DFT results

Au$_{3}$As (gold arsenide) (space group Pm$\bar{3}$m) by r2SCAN meta-GGA → computed electronic band gap 0.57 eV
TaNiCuZn (space group F-43m) by DFT-LDA → electronic density of states near the Fermi level (within about 0.2 eV) 0.369 states/eV per atom, ⟨v$_{F}$⟩ 3.685 10⁵ m/s
CsZnP (cesium zinc phosphide) (space group P6$_{3}$/mmc) by PET-OMat-S+D3(BJ) (machine-learned potential) → lowest optical-branch frequency at the BZ center (negative for an imaginary mode) 35.53 cm⁻¹
Ta2VB4 (space group Immm) by SevenNet-l3i5 (machine-learned potential) → bulk modulus K 291 GPa
Cs$_{2}$AuAs (cesium gold arsenide) (space group Cmcm), at 8 GPa by WC → computed electronic band gap 0.37 eV
ZrZn$_{2}$Si (zirconium zinc silicide) (space group P4/mmm), on the lattice of TiZn2Si by AM05 → electronic density of states near the Fermi level (within about 0.2 eV) 0.221 states/eV per atom, ⟨v$_{F}$⟩ 8.848 10⁵ m/s
AlIn$_{3}$P$_{2}$Sb$_{2}$ (space group Cmm2) by GW (G₀W₀@HSE06) → computed minimum direct energy gap 0.775 eV
CdZnSSe (space group P-4m2) by RS-DDH+SOC → computed minimum direct energy gap 2.091 eV; vs measured: Cd0.5Zn0.5S0.5Se0.5 (wurtzite, P63mc): band gap 2.43 eV (film, 300 K, optical transmission)
Au3Cd (space group Pm-3m) by DFT (PBEsol) (remark: doubtful) → ⟨v$_{F}$⟩ 10.94 10⁵ m/s
MgCd$_{3}$Te$_{4}$ (magnesium cadmium telluride) (space group Pmm2) by AM05 → computed minimum direct energy gap 1.153 eV
Ba$_{2}$SrS$_{3}$ (barium strontium sulfide) (space group P$\bar{3}$m1) by evGW0@r²SCAN → computed minimum direct energy gap 4.308 eV
Pb$_{2}$F$_{2}$ClBr (space group P4mm) by DFT (PBEsol) → formation energy from the elements -1.78 eV per atom
Si$_{3}$Ge$_{11}$ (space group R3m) by r2SCAN meta-GGA (remark: without LO-TO splitting) → highest phonon wavenumber at q = 0 (without LO–TO splitting) 405 cm⁻¹
MgO (magnesium oxide) (space group P4$_{2}$/mnm) by r2SCAN meta-GGA → mean atomic volume 12.3 A^3/atom; vs measured: MgO (Fm-3m): volume 9.34 Å³/atom (296 K, diffraction)
ZrNbB4 (space group Pmmm), 1 + 1 superlattice by DFT (PBEsol) → longitudinal sound speed in the polycrystalline material 9.402 km s⁻¹, transverse elastic wave velocity in the polycrystal 5.915 km s⁻¹, elastic-constant Debye temperature T$_{D}$ 913.5 K
Ga7Al (space group P-6m2) by DFT (PBEsol) (remark: without LO-TO splitting) → highest phonon wavenumber at q = 0 (without LO–TO splitting) 190 cm⁻¹
Cu2HfSe3 (space group C2/m) by DFT (PBEsol) → mean atomic volume 20.1 A^3/atom
Zr2AuZn (space group Pmmm) by r2SCAN meta-GGA → electronic density of states near the Fermi level (within about 0.2 eV) 0.798 states/eV per atom, ⟨v$_{F}$⟩ 4.775 10⁵ m/s, direction-averaged ω$_{p}$ 5.772 eV, ⟨ρλ⟩ (orientational average) 8.812 10⁻¹⁶ Ω m²
La2TiNbGe2 (space group P-4m2), on the lattice of Y2TiNbGe2 by r2SCAN meta-GGA → electronic density of states near the Fermi level (within about 0.2 eV) 0.766 states/eV per atom
intermetallic Y$_{3}$InZn$_{2}$ (space group P4/mmm) by DFT-LDA → computed electronic band gap 0.00 eV
TiCsO$_{6}$I (space group P312), -3% biaxial strain in the (0001) plane by DFT (PBEsol) → E$_{strained}$ − E$_{unstrained}$ 20.52 meV atom⁻¹, mean biaxial stress (tension positive) -6.476 GPa
intermetallic ScCu$_{4}$In (space group F$\bar{4}$3m) by rev-vdW-DF2 (remark: doubtful: it includes the strain energy of another functional's geometry) → formation energy from the elements -0.28 eV per atom
MoPt2-type VPt2 (space group Immm), -0.75% biaxial strain in the (010) plane by DFT (PBEsol) → mean atomic volume 14.1 A^3/atom; vs measured: unstrained VPt2 (Immm): volume 14.39 Å³/atom (diffraction)
InAl$_{3}$Ga$_{2}$N$_{6}$ (indium aluminum gallium nitride) (space group Cm), +3% biaxial strain in the (001) plane by DFT (PBEsol) → ε(0) 10.9